DFT results

crystal; space group; system; method; remark; result; lab value
ZrPoTe; P63mc; -; rev-vdW-DF2; -; density of states within about 0.2 eV of the Fermi level 0.387 states/eV per atom; -
intermetallic Ag3Cu2NiIn2; R3m; at 15 gigapascals; DFT (r2SCAN); -; density of states within about 0.2 eV of the Fermi level 0.266 states/eV per atom; -
Zr6CrAs2 (zirconium chromium arsenide); P-62m; at 15 gigapascals; DFT (r2SCAN); -; density of states within about 0.2 eV of the Fermi level 0.683 states/eV per atom; -
Y3Ir2AgIn3; P-62m; at 8 GPa; hybrid DFT (HSE06); -; density of states within about 0.2 eV of the Fermi level 0.466 states/eV per atom; -
AlB2-type chromium diboride; P6/mmm; -; DFT (r2SCAN); -; "density of states within about 0.2 eV of the Fermi level 0.393 states/eV per atom; mean Fermi velocity 3.272 10⁵ m/s; spin polarisation near the Fermi level 68.58 %; largest spin moment on one atom 2.169 μB"; ordered moment 0.5 μB (for Cr, in a cycloidal order, by neutron scattering, on a very thin sample)
V6Zn2N (vanadium zinc nitride); P4/mmm; -; optB86b-vdW; -; density of states within about 0.2 eV of the Fermi level 0.899 states/eV per atom; -
Pt4In; Imma; -; HSE03; doubtful; density of states within about 0.2 eV of the Fermi level 0.471 states/eV per atom; -
mercury monoxide; Pm-3m; in the CdO lattice; DFT (r2SCAN); -; "density of states within about 0.2 eV of the Fermi level 0.422 states/eV per atom; mean Fermi velocity 1.957 10⁵ m/s"; -
intermetallic Cu3Co4Ru; Cm; in the Rh3Co4Ru lattice; DFT (r2SCAN); -; "density of states within about 0.2 eV of the Fermi level 0.700 states/eV per atom; spin polarisation near the Fermi level -32.33 %; largest spin moment on one atom 2.060 μB"; -
intermetallic Cr8Al; I4/mmm; under uniaxial strain of -0.5% in the [001] direction; DFT-PBEsol; -; "density of states within about 0.2 eV of the Fermi level 0.714 states/eV per atom; energy relative to the unstrained cell 0.382 meV/atom; uniaxial stress, positive in tension -2.131 GPa"; -
intermetallic NiAl4; I4/m; +2.4% equibiaxial strain in (001), other strain components zero; OFR2; -; density of states within about 0.2 eV of the Fermi level 0.435 states/eV per atom; -
intermetallic V2Cr2Al5; Immm; (001)-plane biaxial strain: +1%; DFT (LDA); -; "density of states within about 0.2 eV of the Fermi level 0.764 states/eV per atom; spin polarisation near the Fermi level -3.18 %; largest spin moment on one atom 1.520 μB"; -